crystal & space group & system & method & remark & result & measured \\
\hline
CaMgAu2 & P4/mmm & - & GGA-PBEsol & - & average volume per atom 20 Å3/atom & - \\
(101) scheelite-type lutetium vanadate surface & - & slab thickness = 9.0 Å & HSE & - & calculated minimum direct band gap 4.718 eV & bulk LuVO4 (I41/amd): band gap 3.87 eV (luminescence excitation spectra) \\
(110) cubic Co₂GaGe surface & Fm3̄m, no. 225 & slab thickness = 6.1 Å & HSE & doubtful: it includes the strain energy of another functional's geometry & surface energy σ 1.0 J m-2 & - \\
Sc2ZrGaN & P4/mmm & neutral Zr interstitial, 30-atom cell & HSE & - & N(E) within ~0.4 eV of EF 0.389 states/eV per atom & - \\